NbCo3 (I4/mmm) / LDA / cell volume per atom: 11.4 Å3/atom
rocksaline MgMoN$_{2}$ / r2SCAN / cell volume per atom: 9.6 Å3/atom [experiment: volume = 9.68 Å³/atom (298 K, diffraction)]
Ba$_{2}$LuBiO$_{6}$ (C2/m) / SCAN / cell volume per atom: 15.5 Å3/atom
Ba3ZrTi2O9 (Pmm2), at 1.5 GPa / r2SCAN / cell volume per atom: 13.5 Å3/atom
Mn3NbZn8 (P3m1), at 10 GPa / PBEsol / cell volume per atom: 12.6 Å3/atom
cubic pyrochlore Ca$_{2}$Ta$_{2}$O$_{7}$, (001) biaxial strain, ε = +1% / HSE06 / cell volume per atom: 13.1 Å3/atom [experiment: unstrained Ca2Ta2O7 (Fd-3m): volume = 12.67 Å³/atom (diffraction)]
CTe$_{2}$ (P4$_{1}$2$_{1}$2), P = 2 GPa / rVV10 / cell volume per atom: 24.1 Å3/atom
Zr$_{4}$RuGa (P4/mcc) / PET-OMat-S (machine-learned potential) / cell volume per atom: 20.3 Å3/atom